DFT results

Task: estimate the PBE result for fluorite-type CoSi2 in Fm-3m (-1% uniaxial strain along [111]).
Answer: lattice parameter a 5.350 Å, D_calc 4.994 g/cm3, average nearest-neighbor distance ⟨d_NN⟩ 2.308 Å, shortest center-to-vertex distance in the Co coordination polyhedron 2.308 Å, distance from Co to its farthest first-shell neighbor 2.319 Å and mean transverse strain ε_trans 0.268 %
Measurements on unstrained CoSi2 (CaF2 type (C1), Fm-3m) find a = 5.367 Å (X-ray diffraction). Measurements on unstrained CoSi2 (cubic, Fm-3m) find a density of 4.95 g/cm³.

Task: estimate the PBE result for Ag2Se in I4/mmm.
Answer: lattice parameter a 4.559 Å, cell length c 6.432 Å, D_calc 7.322 g/cm3, average nearest-neighbor distance ⟨d_NN⟩ 2.789 Å, shortest center-to-vertex distance in the Ag coordination polyhedron 2.789 Å and distance from Ag to its farthest first-shell neighbor 2.789 Å
When Ag2Se (P212121) is measured, the density is 8 g/cm³.

Q: What does r2SCAN give for Ni7AuIn4 in P2/m?
A: The lattice parameter a is 5.287 Å, the b lattice parameter is 4.240 Å, the cell length c is 7.515 Å, the D_calc is 10.52 g/cm3, the average nearest-neighbor distance ⟨d_NN⟩ is 2.572 Å and the β (conventional cell) is 91.68 degrees.

Q: What does PBE give for NdCo2Cd10 in Cmcm?
A: The lattice parameter a is 9.755 Å, the b lattice parameter is 11.53 Å and the cell length c is 9.646 Å.

Task: estimate the PBEsol result for Ba2TiPbO6 in P4/mmm.
Answer: lattice parameter a 5.814 Å, cell length c 4.158 Å, D_calc 7.393 g/cm3 and average nearest-neighbor distance ⟨d_NN⟩ 2.177 Å

Q: What does PBE give for YCu4Al8 in I4/mmm (+3% uniaxial strain along [110])?
A: The lattice parameter a is 8.935 Å, the cell length c is 5.122 Å, the D_calc is 4.543 g/cm3, the average nearest-neighbor distance ⟨d_NN⟩ is 2.646 Å, the shortest center-to-vertex distance in the Al coordination polyhedron is 2.576 Å and the distance from Al to its farthest first-shell neighbor is 3.205 Å.
Measurements on unstrained YCu4Al8 (Mn12Th type, I4/mmm) find a = 8.748, c = 5.146 Å.

Task: estimate the PBE+D3(BJ) result for ordered NbWS3.5Se0.5 in Pm.
Answer: lattice parameter a 5.624 Å, b lattice parameter 3.242 Å, cell length c 12.04 Å, D_calc 6.481 g/cm3, average nearest-neighbor distance ⟨d_NN⟩ 2.430 Å and β (conventional cell) 90.32 degrees

Task: estimate the PBEsol result for Ta2MoVC4 in R-3m (+1% biaxial strain in the (0001) plane).
Answer: lattice parameter a 3.115 Å, cell length c 29.64 Å, D_calc 11.13 g/cm3, average nearest-neighbor distance ⟨d_NN⟩ 2.171 Å, shortest center-to-vertex distance in the C coordination polyhedron 2.137 Å and distance from C to its farthest first-shell neighbor 2.210 Å

Q: What does PBE give for KO4Cl in F-43m?
A: The lattice parameter a is 7.631 Å, the D_calc is 2.071 g/cm3, the average nearest-neighbor distance ⟨d_NN⟩ is 1.755 Å, the shortest center-to-vertex distance in the Cl coordination polyhedron is 1.466 Å and the distance from Cl to its farthest first-shell neighbor is 1.466 Å.
Experimentally, KO4Cl (F-43m) has a = 7.47 Å (cubic, high-temperature phase above 299.5 C) and a density of 2.177 g/cm³ (cubic, 613 K, X-ray density, X-ray powder diffraction).

Q: What does rVV10 give for Ge2As2Te5 in P-3m1?
A: The lattice parameter a is 4.224 Å, the cell length c is 16.92 Å, the D_calc is 5.924 g/cm3, the average nearest-neighbor distance ⟨d_NN⟩ is 2.960 Å, the shortest center-to-vertex distance in the As coordination polyhedron is 2.892 Å and the distance from As to its farthest first-shell neighbor is 3.091 Å.
Measurements on Ge2As2Te5 (P-3m1) find a = 4.084, c = 17.01 Å (trigonal) and a density of 6.3 g/cm³ (trigonal, X-ray density).

Q: What does PBE+D3(BJ) give for SnPbO2 in P4mm (-4.5% biaxial strain in the (001) plane)?
A: The lattice parameter a is 3.742 Å, the cell length c is 5.103 Å, the D_calc is 8.316 g/cm3, the average nearest-neighbor distance ⟨d_NN⟩ is 2.212 Å, the shortest center-to-vertex distance in the Sn coordination polyhedron is 2.173 Å and the distance from Sn to its farthest first-shell neighbor is 2.173 Å.

Q: What does PBE give for PdAu6BiIn2 in P3m1 (remark: doubtful: the k-mesh, or the interpolation on it, may be too coarse)?
A: The lattice parameter a is 4.602 Å and the cell length c is 11.99 Å.

Q: What does r2SCAN give for Ba3Zr2TiO9 in P4/mmm?
A: The lattice parameter a is 4.152 Å, the cell length c is 12.37 Å, the D_calc is 6.123 g/cm3, the average nearest-neighbor distance ⟨d_NN⟩ is 2.210 Å, the shortest center-to-vertex distance in the Ba coordination polyhedron is 2.844 Å and the distance from Ba to its farthest first-shell neighbor is 2.977 Å.

Task: estimate the PBEsol result for sillimanite (Al2SiO5) in Pnma.
Answer: lattice parameter a 7.694 Å, b lattice parameter 5.790 Å, cell length c 7.518 Å, D_calc 3.214 g/cm3, average nearest-neighbor distance ⟨d_NN⟩ 1.685 Å and shortest center-to-vertex distance in the O coordination polyhedron 1.588 Å
In experiments on it, a = 7.673, b = 5.768, c = 7.484 Å (single crystal, single-crystal X-ray diffraction, on the paper's own axes) and the density is 3.24 g/cm³ (sillimanite).

Q: What does PBEsol give for MgZnTe2 in P3m1 (+3% biaxial strain in the (11-20) plane)?
A: The lattice parameter a is 4.474 Å, the cell length c is 7.521 Å, the D_calc is 4.515 g/cm3, the average nearest-neighbor distance ⟨d_NN⟩ is 2.702 Å, the shortest center-to-vertex distance in the Zn coordination polyhedron is 2.677 Å and the distance from Zn to its farthest first-shell neighbor is 2.728 Å.

Task: estimate the LDA result for ScGa2PO7 in Cm (+1.5% uniaxial strain along [010]).
Answer: lattice parameter a 6.458 Å, b lattice parameter 7.759 Å, cell length c 5.341 Å, D_calc 4.300 g/cm3, average nearest-neighbor distance ⟨d_NN⟩ 1.711 Å and shortest center-to-vertex distance in the P coordination polyhedron 1.521 Å

Task: estimate the PBEsol result for Ti5W3C4 in R3m (-0.5% biaxial strain in the (0001) plane).
Answer: lattice parameter a 2.999 Å, cell length c 57.73 Å, D_calc 9.296 g/cm3, average nearest-neighbor distance ⟨d_NN⟩ 2.089 Å, shortest center-to-vertex distance in the Ti coordination polyhedron 2.063 Å and distance from Ti to its farthest first-shell neighbor 2.097 Å

Q: What does r2SCAN give for Cu2CoSiS4 in I-42m (+0.8% biaxial strain in the (001) plane)?
A: The lattice parameter a is 5.227 Å, the cell length c is 10.33 Å, the D_calc is 4.028 g/cm3, the average nearest-neighbor distance ⟨d_NN⟩ is 2.207 Å, the shortest center-to-vertex distance in the S coordination polyhedron is 2.158 Å and the distance from S to its farthest first-shell neighbor is 2.311 Å.
When unstrained Cu2CoSiS4 (I-42m) is measured, a = 5.264, c = 10.316 Å (X-ray powder diffraction). When unstrained Cu2CoSiS4 (tetragonal, I-42m) is measured, the density is 3.9764 g/cm³ (calculated from X-ray cell).

Task: estimate the PBE result for CaNi2Ag in I41/amd.
Answer: lattice parameter a 4.100 Å and cell length c 34.48 Å

Task: estimate the PBEsol result for InGaSb2 in P3m1 (at 4.5 GPa).
Answer: lattice parameter a 4.327 Å, cell length c 7.182 Å, D_calc 6.104 g/cm3, average nearest-neighbor distance ⟨d_NN⟩ 2.627 Å, shortest center-to-vertex distance in the Sb coordination polyhedron 2.589 Å and distance from Sb to its farthest first-shell neighbor 2.745 Å

Q: What does LDA give for ordered Si0.5Ge0.5 in Cm (+1.5% uniaxial strain along [100])?
A: The lattice parameter a is 14.69 Å, the b lattice parameter is 3.879 Å, the cell length c is 9.241 Å, the D_calc is 3.966 g/cm3, the average nearest-neighbor distance ⟨d_NN⟩ is 2.370 Å and the shortest center-to-vertex distance in the Si coordination polyhedron is 2.331 Å.

Q: What does PBE give for HfVO4 in P21 (no spin)?
A: The lattice parameter a is 4.945 Å, the b lattice parameter is 5.048 Å, the cell length c is 5.085 Å, the D_calc is 7.792 g/cm3 and the average nearest-neighbor distance ⟨d_NN⟩ is 1.978 Å.

Task: estimate the PBEsol result for ordered PdGe0.25Si0.75 in Pm (+2.4% biaxial strain in the (001) plane).
Answer: lattice parameter a 5.779 Å, b lattice parameter 3.520 Å, cell length c 5.991 Å, D_calc 7.939 g/cm3, average nearest-neighbor distance ⟨d_NN⟩ 2.458 Å and shortest center-to-vertex distance in the Ge coordination polyhedron 2.516 Å

Task: estimate the PBEsol result for strontium nitride chloride in R-3m (+1% biaxial strain in the (0001) plane).
Answer: lattice parameter a 3.892 Å, cell length c 20.82 Å, D_calc 4.099 g/cm3, average nearest-neighbor distance ⟨d_NN⟩ 2.734 Å, shortest center-to-vertex distance in the Cl coordination polyhedron 3.102 Å and distance from Cl to its farthest first-shell neighbor 3.102 Å
As measured, unstrained Sr2NCl (R-3m) has a = 3.889, c = 20.898 Å (diffraction).

Q: What does PBE+U give for Sr2Eu3Ge10 in P-3m1?
A: The lattice parameter a is 4.172 Å and the cell length c is 25.37 Å.

Q: What does PBE give for L11 PtCu in R-3m (+2% uniaxial strain along [0001])?
A: The lattice parameter a is 2.728 Å, the cell length c is 13.21 Å, the D_calc is 15.12 g/cm3, the average nearest-neighbor distance ⟨d_NN⟩ is 2.708 Å, the shortest center-to-vertex distance in the Cu coordination polyhedron is 2.708 Å and the distance from Cu to its farthest first-shell neighbor is 2.728 Å.
In experiments on unstrained PtCu (L1_1 (rhombohedral, ordered), R-3m), a = 2.7, c = 12.9 Å. In experiments on unstrained PtCu (rhombohedral mineral, R-3m), the density is 15.63 g/cm³ (calculated from X-ray cell).

Q: What does PBE give for ordered Sn0.25Si0.25Ge0.5 in C2/m?
A: The lattice parameter a is 13.88 Å, the b lattice parameter is 4.161 Å, the cell length c is 7.222 Å, the D_calc is 4.721 g/cm3, the average nearest-neighbor distance ⟨d_NN⟩ is 2.485 Å and the β (conventional cell) is 99.90 degrees.

Q: What does PBE+U give for InNiZrF7 in Cmcm?
A: The lattice parameter a is 6.570 Å, the b lattice parameter is 11.33 Å and the cell length c is 8.092 Å.

Task: estimate the PBEsol result for ordered NaAuTe0.5Se0.5 in P4mm (at 0.5 GPa).
Answer: lattice parameter a 4.319 Å, cell length c 7.226 Å, D_calc 7.963 g/cm3, average nearest-neighbor distance ⟨d_NN⟩ 2.888 Å, shortest center-to-vertex distance in the Te coordination polyhedron 2.849 Å and distance from Te to its farthest first-shell neighbor 3.131 Å

Q: What does PBEsol give for CoNi5O6 in P-3m1 (+1.2% biaxial strain in the (0001) plane)?
A: The lattice parameter a is 2.938 Å, the cell length c is 14.24 Å, the D_calc is 6.995 g/cm3, the average nearest-neighbor distance ⟨d_NN⟩ is 2.067 Å, the shortest center-to-vertex distance in the Co coordination polyhedron is 2.099 Å and the distance from Co to its farthest first-shell neighbor is 2.099 Å.

Task: estimate the r2SCAN result for PtCu3 in C2/m (-0.75% biaxial strain in the (100) plane).
Answer: lattice parameter a 8.645 Å, b lattice parameter 2.712 Å, cell length c 4.374 Å, D_calc 12.81 g/cm3, average nearest-neighbor distance ⟨d_NN⟩ 2.546 Å and shortest center-to-vertex distance in the Cu coordination polyhedron 2.528 Å

Q: What does r2SCAN give for Sr3Mn2O8 in R-3m?
A: The lattice parameter a is 5.528 Å, the cell length c is 20.29 Å, the D_calc is 4.645 g/cm3 and the average nearest-neighbor distance ⟨d_NN⟩ is 1.871 Å.